{"formula": "rock-salt YS", "sg": "Fm-3m", "case": "at 1.5 GPa", "expt.": "YS (Fm-3m) at ambient pressure: volume = 20.65 Å³/atom (diffraction)", "xc": "WC", "volume [Å³ per atom]": 20.2}
{"formula": "CuPt-ordered In0.5Ga0.5As", "case": "under biaxial strain of +2.4% in the (0001) plane", "xc": "PBEsol", "volume [Å³ per atom]": 26.3}
{"formula": "SnHfSi2O8", "sg": "No. 44", "case": "under biaxial strain of +0.8% in the (001) plane", "xc": "PET-OMAD-S (machine-learned potential)", "volume [Å³ per atom]": 10.2}
{"formula": "NaAu2N", "sg": "No. 123", "xc": "LDA", "volume [Å³ per atom]": 20.3}
{"formula": "HfTaN2", "sg": "No. 187", "case": "+1.5% axial strain in the [0001] direction", "xc": "PBEsol", "volume [Å³ per atom]": 10.9}
{"formula": "ordered Ta0.5Nb0.5P", "sg": "No. 44", "case": "+4.5% axial strain in the [010] direction", "xc": "r²SCAN", "volume [Å³ per atom]": 16.1}
{"formula": "titanium monosilicide (TiSi)", "sg": "No. 65", "case": "under biaxial strain of -1.5% in the (001) plane", "xc": "PBE", "volume [Å³ per atom]": 14.4}
{"formula": "CdHgTe2", "sg": "P3m1", "case": "P3m1 order with 38% unlike pairs", "xc": "Stillinger-Weber (force field)", "volume [Å³ per atom]": 33.8}
{"formula": "SnMoS2Se2", "sg": "No. 8", "xc": "rVV10", "volume [Å³ per atom]": 23.7}
{"formula": "Pb2AlVO6", "sg": "No. 123", "case": "P = 4 GPa", "xc": "PET-OMat-S (machine-learned potential)", "volume [Å³ per atom]": 11.4}
{"formula": "Cu2CdSnO4", "sg": "P-3m1", "case": "+1% biaxial strain in the (10-10) plane", "xc": "PBEsol", "volume [Å³ per atom]": 14.6}
{"formula": "α-tungsten monoboride", "sg": "No. 141", "expt.": "volume = 10.27 Å³/atom (diffraction)", "xc": "SevenNet-0 (machine-learned potential)", "volume [Å³ per atom]": 10.6}
{"formula": "RuCoNi2Ge4", "sg": "Pm", "case": "+3% biaxial strain in the (001) plane", "xc": "MACE-MPA-0 (machine-learned potential)", "volume [Å³ per atom]": 14.6}
{"formula": "RuCoAl", "sg": "No. 63", "case": "under biaxial strain of +1% in the (001) plane", "xc": "PBEsol", "volume [Å³ per atom]": 12.7}
{"formula": "Cd4Hg2STe5", "sg": "No. 156", "xc": "LDA", "volume [Å³ per atom]": 32.1}
{"formula": "LaNi2As2", "sg": "No. 129", "case": "under biaxial strain of -3.6% in the (001) plane", "xc": "PET-OMat-S (machine-learned potential)", "volume [Å³ per atom]": 16.7}
{"formula": "zincochromite (zinc chromite)", "case": "under biaxial strain of -2.4% in the (001) plane", "expt.": "unstrained ZnCr2O4 (Fd-3m): volume = 10.32 Å³/atom (298 K, diffraction)", "xc": "rigid-ion Morse (force field)", "remark": "not the ground state", "volume [Å³ per atom]": 10.2}
{"formula": "ZrTaNb2N4", "sg": "No. 156", "case": "under biaxial strain of -2.4% in the (0001) plane", "xc": "LDA", "volume [Å³ per atom]": 10.2}
{"formula": "Ti3VSi4", "sg": "No. 47", "xc": "PET-OMat-S (machine-learned potential)", "volume [Å³ per atom]": 14.2}
{"formula": "MoAsF", "sg": "R3m", "xc": "PBE+D3(BJ)", "volume [Å³ per atom]": 16.0}
{"formula": "CoNi3Si8", "sg": "No. 166", "case": "+1% axial strain in the [100] direction", "xc": "LDA", "volume [Å³ per atom]": 12.7}
{"formula": "GaNbC2", "sg": "No. 186", "xc": "PBEsol", "volume [Å³ per atom]": 13.4}
{"formula": "TiGe", "sg": "No. 216", "xc": "r²SCAN", "volume [Å³ per atom]": 24.7}
{"formula": "Sn2HfZrO6", "sg": "Fm-3m", "xc": "PBEsol", "volume [Å³ per atom]": 13.9}
{"formula": "ordered HgSe0.4Te0.6", "sg": "No. 166", "xc": "PBE", "volume [Å³ per atom]": 27.4}
{"formula": "SrZn2Sb2", "sg": "P-3m1", "expt.": "volume = 27.06 Å³/atom (diffraction)", "xc": "PBEsol", "volume [Å³ per atom]": 26.2}
{"formula": "Y2Sc2InN5", "sg": "No. 160", "case": "under biaxial strain of -3% in the (11-20) plane", "xc": "PET-OMat-S (machine-learned potential)", "volume [Å³ per atom]": 12.5}
{"formula": "Cu5FeSe6", "sg": "No. 156", "case": "under biaxial strain of -3% in the (0001) plane", "xc": "PET-OMat-S (machine-learned potential)", "volume [Å³ per atom]": 19.3}
{"formula": "ordered ZnS0.2Se0.8", "sg": "No. 160", "xc": "Stillinger-Weber (force field)", "volume [Å³ per atom]": 22.2}
{"formula": "MgZn2O3", "sg": "No. 156", "case": "under biaxial strain of +0.75% in the (0001) plane", "xc": "PBEsol", "volume [Å³ per atom]": 11.9}
{"formula": "PtCu2", "sg": "Fm-3m", "xc": "PBEsol", "volume [Å³ per atom]": 15.5}
{"formula": "Bi3SbSeTe5", "sg": "No. 8", "xc": "PBEsol", "volume [Å³ per atom]": 32.2}